DFT (r2SCAN) predicts that TlNdSe₂ (R3̄m) has a formation energy of -1.60 eV atom⁻¹.
r2SCAN, with faces that a learned potential relaxed and DFT didn't gives Tl₂NbV₅O₁₆ (P2₁/m) a nanoparticle formation energy ΔE_f at a size of 5 nm, using slab models relaxed only with a machine-learned interatomic potential of -2.333 eV atom⁻¹.
DFT (r2SCAN) predicts that Ba₂ScWO₅N (I4mm) has a magnetic moment of 0.00 μB/atom.
DFT (r2SCAN) predicts that HfGa2-type TiAl₂ has a volume of 15.7 Å³ per atom. When TiAl2 (Cmmm) is measured, the volume is 16.09 Å³/atom (diffraction).
learned potential, on a structure that it relaxed and DFT didn't predicts that the (11-21) surface of RhPtAs (P-62m) (slab: large) has an O adsorption energy from a machine-learned potential (geometry optimized with that potential, not DFT) of 1.38 eV, an OH adsorption energy E_ads by machine-learned force field (MLFF-optimised geometry, not re-optimised with DFT) of 0.38 eV and an adsorption energy difference (O minus OH) from a machine-learning interatomic potential at its own optimized geometry without DFT reoptimization of 1.00 eV.
r2SCAN+U predicts that 2H-CuCoO₂ has a formation energy of -1.06 eV atom⁻¹.
DFT (r2SCAN) gives Hf₂TiNb₄C₅ (C2/m) a volume of 13.1 Å³ per atom.
DFT (r2SCAN) gives Rb₂MgAu₉ (Pmm2) a computed bandgap of 0.00 eV.